Simulation summary

Q: What does MACE-MPA-0 (machine-learned potential) give for cubic CdZnIn4O8 [F-43m] (remark: without LO-TO splitting)?
A: The ω_max(Γ) is 596 cm⁻¹.

Task: estimate the PET-OMat-S (machine-learned potential) result for rhombohedral In3GaSb4 [R3m] (remark: without LO-TO splitting).
Answer: ω_max(Γ) 191 cm⁻¹

Q: What does MACE-MPA-0 (machine-learned potential) give for cubic K2TaVO6 [Fm-3m] (at the lattice parameters of K2TaNbO6) (remark: without LO-TO splitting)?
A: The ω_max(Γ) is 729 cm⁻¹.

Q: What does DFT-PBE give for cubic Li3As [Fm-3m] (remark: without LO-TO splitting)?
A: The ω_max(Γ) is 373 cm⁻¹.

Q: What does SevenNet-0+D3(BJ) (machine-learned potential) give for rhombohedral InGaSeTe [R3m] (-3% equibiaxial strain in (0001), other strain components zero) (remark: without LO-TO splitting)?
A: The ω_max(Γ) is 259 cm⁻¹.

Task: estimate the SevenNet-l3i5 (machine-learned potential) result for GeHfO4 [Cmmm] (-2.4% uniaxial strain along [001]) (remark: without LO-TO splitting).
Answer: ω_max(Γ) 761 cm⁻¹

Task: estimate the DFT (r2SCAN) result for orthorhombic SnWO5 [Pmc2_1] (-2% [001] uniaxial strain) (remark: without LO-TO splitting).
Answer: ω_max(Γ) 1038 cm⁻¹

Task: estimate the DFT (r2SCAN) result for cubic diamond (C) (remark: without LO-TO splitting).
Answer: ω_max(Γ) 1325 cm⁻¹
Measurements on it find a highest zone-centre phonon of 1332.3 cm⁻¹ (diamond, triply degenerate, only first-order mode, Raman).

Q: What does DFT-PBEsol give for orthorhombic ZrAl2 [Fddd] (remark: without LO-TO splitting)?
A: The ω_max(Γ) is 348 cm⁻¹.

Q: What does PET-MAD-S 1.6 (machine-learned potential) give for orthorhombic Pb2SSe [Pmm2] (remark: without LO-TO splitting)?
A: The ω_max(Γ) is 83 cm⁻¹.

Q: What does PET-OMAD-S (machine-learned potential) give for a 2D slab of TlBr (+1.6% equibiaxial in-plane strain) (remark: without LO-TO splitting)?
A: The ω_max(Γ) is 111 cm⁻¹.

Q: What does DFT-PBEsol give for MnSiO3 [R-3] (remark: without LO-TO splitting)?
A: The ω_max(Γ) is 761 cm⁻¹.

Q: What does MACE-MPA-0 (machine-learned potential) give for orthorhombic Re3Co5 [Pmm2] (remark: without LO-TO splitting)?
A: The ω_max(Γ) is 224 cm⁻¹.

Task: estimate the DFT-PBEsol result for a 2D slab of MoW2Se6 (remark: without LO-TO splitting).
Answer: ω_max(Γ) 338 cm⁻¹

Q: What does r2SCAN+rVV10 give for tetragonal SnAl2HfO6 [P4/mmm] (remark: without LO-TO splitting)?
A: The ω_max(Γ) is 859 cm⁻¹.

Task: estimate the PET-MAD-S 1.6 (machine-learned potential) result for hexagonal WAlN2 [P6_3/mmc] (remark: without LO-TO splitting).
Answer: ω_max(Γ) 722 cm⁻¹

Task: estimate the vdW-DF-C09 result for HfZr3N4 [Cmmm] (remark: without LO-TO splitting).
Answer: ω_max(Γ) 518 cm⁻¹

Q: What does r2SCAN+D3(BJ) give for monoclinic CdHgCl4 [C2/m] (remark: without LO-TO splitting)?
A: The ω_max(Γ) is 226 cm⁻¹.

Q: What does DFT (r2SCAN) give for Pb2ZrTiO6 [Amm2] (remark: without LO-TO splitting)?
A: The ω_max(Γ) is 802 cm⁻¹.

Q: What does rigid-ion Morse (force field) give for orthorhombic SnGeO4 [Cmmm] (ε_biax = +3% in the (001) plane) (remark: without LO-TO splitting)?
A: The ω_max(Γ) is 852 cm⁻¹.

Q: What does EAM (force field) give for trigonal CoPtFe [P3m1] (remark: without LO-TO splitting)?
A: The ω_max(Γ) is 274 cm⁻¹.

Task: estimate the vdW-DF-cx result for hexagonal ScAg2 [P6/mmm] (pressure: 3 GPa) (remark: without LO-TO splitting).
Answer: ω_max(Γ) 198 cm⁻¹

Q: What does MACE-MPA-0 (machine-learned potential) give for rhombohedral PbAl2HfO6 [R32] (remark: without LO-TO splitting)?
A: The ω_max(Γ) is 750 cm⁻¹.

Q: What does MACE-MPA-0 (machine-learned potential) give for tetragonal Sr2NbSnO6 [P4/mmm] (remark: without LO-TO splitting)?
A: The ω_max(Γ) is 596 cm⁻¹.

Task: estimate the DFT-PBEsol result for monoclinic PtPdSi2 [P2_1/m] (ε_biax = -1% in the (010) plane) (remark: without LO-TO splitting).
Answer: ω_max(Γ) 396 cm⁻¹

Q: What does DFT-PBEsol give for cubic LiNiAl2 [Fm-3m] (remark: without LO-TO splitting)?
A: The ω_max(Γ) is 488 cm⁻¹.

Task: estimate the PBE+D3(BJ) result for 3R-MoSSe [R3m] (+3% strain along the [11-20] axis, no transverse cell relaxation) (remark: without LO-TO splitting).
Answer: ω_max(Γ) 430 cm⁻¹
As measured, MoSSe (Janus 2H-type monolayer, P3m1) has a highest zone-centre phonon of 444 cm⁻¹ (monolayer, 10 K, Raman).

Q: What does DFT-PBE give for a sheet of Bi2Se2Te (+2% biaxial strain in its plane) (remark: without LO-TO splitting)?
A: The ω_max(Γ) is 156 cm⁻¹.

Task: estimate the PET-OMat-S (machine-learned potential) result for monoclinic PtNiGeSi [Pm] (remark: without LO-TO splitting).
Answer: ω_max(Γ) 363 cm⁻¹

Task: estimate the MACE-MPA-0 (machine-learned potential) result for cubic Mo6IrPt [Pm-3] (remark: without LO-TO splitting).
Answer: ω_max(Γ) 155 cm⁻¹

Task: estimate the DFT-PBE result for trigonal In2PSb [P3m1] (at the lattice parameters of In2PAs) (remark: without LO-TO splitting).
Answer: ω_max(Γ) 321 cm⁻¹

Task: estimate the PBE+D3(BJ) result for trigonal Al4Se3S [P3m1] (ε_biax = -1.5% in the (0001) plane) (remark: without LO-TO splitting).
Answer: ω_max(Γ) 479 cm⁻¹